Simulation summary

PET-OMat-S (machine-learned potential) predicts that ZrN in P63/mmc (+2.25% biaxial strain in the (10-10) plane, other dimensions held) (remark: without LO-TO splitting) has a highest-frequency Γ mode without LO–TO splitting of 575 cm^-1.

r²SCAN predicts that Zr2SiN4 in #227 has a density of states N(E) averaged over approximately E_F ± 0.4 eV of 0.245 states/eV per atom, a Voigt–Reuss–Hill shear modulus of 142.9 GPa, a Young's modulus (Voigt–Reuss–Hill average) of 358.1 GPa, a c11 of 432.8 GPa, a c12 of 145.7 GPa and a c44 of 142.5 GPa.

GGA-PBEsol predicts that CaTiO2S in #123 has a calculated min. direct gap of 1.250 eV.

GGA-PBEsol predicts that Cu2CdSnO4 in C2/m (+2% biaxial strain in the (001) plane) has a V/N of 14.1 Å3/atom.

CHGNet 0.3.0 (machine-learned potential) gives MgHgW2O8 in #3 a lowest optical-branch frequency at the BZ center (negative for an imaginary mode) of 44.53 cm^-1.

HSE predicts that α-Mn3O4 (-1% isotropic strain within the (100) plane) (remark: not the ground state) has a magnetic moment per atom of 1.86 μB/atom. As measured, unstrained Mn3O4 (spinel, I41/amd) has a saturation moment per atom of 0.2643 μB (single crystal, magnetometry).

HSE06@PBE gives Rb2PbO3 in #63 a calculated bandgap energy of 2.79 eV.

GGA-PBE gives Tl6AsSbO6 in #8 a shortest O–neighbor distance in the first coordination shell of 1.814 Å and a distance from O to its farthest first-shell neighbor of 1.992 Å.

rSCAN gives Pb3F5Br in #36 (4.5 GPa) (remark: doubtful) an electron band mass of 0.93 m₀.

GGA-PBEsol gives Hg2SeTe in #156 (remark: doubtful) a Voigt–Reuss–Hill shear modulus of 12.60 GPa, a Young's modulus (Voigt–Reuss–Hill average) of 34.61 GPa, a c11 of 62.30 GPa, a c12 of 41.02 GPa, a c13 of 31.19 GPa and a c33 of 77.19 GPa.

DFT-LDA gives SrRuO3 in I4/mcm a ΔE_f of -2.21 eV per atom.

r²SCAN predicts that PtCo3GeSi3 in Pm (+1.2% biaxial strain in the (001) plane) has a DOS at the Fermi level of 0.299 states/eV per atom, a strain energy E_s of 3.712 meV/atom and an average of the two in-plane principal stresses (tension taken as positive) of 3.928 GPa.

PET-OMAD-S (machine-learned potential) gives InAlN2 in #156 a V/N of 12.9 Å3/atom.

GGA-PBEsol gives CuAl3 in #12 a polycrystalline transverse sound velocity of 3.151 km/s and a θ_D from the mean sound velocity of 428.5 K.

vdW-DF-cx predicts that perovskite KNiF3 ((001)-plane biaxial strain: +3%, cell clamped out of plane) has a largest single-site spin moment (m_max) of 1.566 μ_B. Measurements on unstrained KNiF3 (cubic, Pm-3m) find an ordered moment of 2.2 μB (for Ni, 4.2 K).

BLYP predicts that cubic perovskite PbSnO3 has an electron band mass of 0.20 m₀.

PBE+D3(BJ) predicts that W2Mo2S7Se in #6 ((001)-plane biaxial strain: -1.5%, cell clamped out of plane) (remark: doubtful: the k-points may have missed a band edge, or a crossing of bands) has an electron band mass of 0.53 m₀.

PET-OMat-S+D3(BJ) (machine-learned potential) predicts that HfZrSe4 in #12 (+1% isotropic strain within the (100) plane) (remark: without LO-TO splitting) has a highest-frequency Γ mode without LO–TO splitting of 239 cm^-1.

GGA-PBEsol gives InAl2P2Sb in #156 a V/N of 24.8 Å3/atom.

GGA-PBE predicts that Pb2NbSnO6 in Pmm2 has a density of states N(E) averaged over approximately E_F ± 0.2 eV of 0.134 states/eV per atom.

DFT-LDA predicts that LaBiFe2O6 in #155 has a magnetic moment per atom of 0.55 μB/atom.

r2SCAN+D3(BJ)-ATM predicts that Ba3SnTi2O9 in P4/mmm (+0.5% biaxial strain in the (100) plane) has a strain energy E_s of 0.709 meV/atom and an average of the two in-plane principal stresses (tension taken as positive) of 1.704 GPa.

GGA-PBE predicts that Ti3VO8 in #115 has a V/N of 11.5 Å3/atom.

revTPSS gives TiCu in #38 a density of states N(E) averaged over approximately E_F ± 0.2 eV of 1.016 states/eV per atom.